Computed values

Calculations on Ta3Ag (space group Pm-3n) with HSE06 yield a mean atomic volume of 17.8 Å³ per atom.
Calculations on lanthanum palladium zinc silicide (LaPdZn$_2$Si) (space group Imm2) with r2SCAN yield a heat of formation of -0.66 eV/atom.
Calculations on gallium aluminum nitride (Ga$_2$Al$_3$N$_5$) (space group C2/m) with LAK yield a calculated minimum vertical band gap of 3.865 eV. Measurements on Al0.6Ga0.4N (alloy, wurtzite, P63mc) find a band gap of 4.72 eV (film, 295 K, optical transmission).
Calculations on Au2In2S3Te (space group C2) with PET-OMat-S (machine-learned potential) yield an incompressibility of 16 GPa.
Calculations on CdMgCa$_4$P$_2$As$_2$ (space group Cm) ((001) biaxial strain, ε = -0.5%) with HSE06 yield a largest P–ligand distance in the first coordination shell of 2.941 Å and an out-of-plane strain normal to (001) of 0.446 %.
With r2SCAN, we obtain for RbCaCO3F (space group P-6m2) (remark: doubtful) a reciprocal of the direction-averaged inverse hole effective mass of 1.607 m_e.
Calculations on titanium tin platinum sulfide (TiSnPtS$_6$) (space group P-31c) with r2SCAN+rVV10 yield a mean atomic volume of 21.1 Å³ per atom.
Calculations on vanadium titanium carbide (V$_4$TiC$_5$) (space group R-3m) (at a pressure of 3 GPa) with PBEsol yield a mean atomic volume of 8.9 Å³ per atom.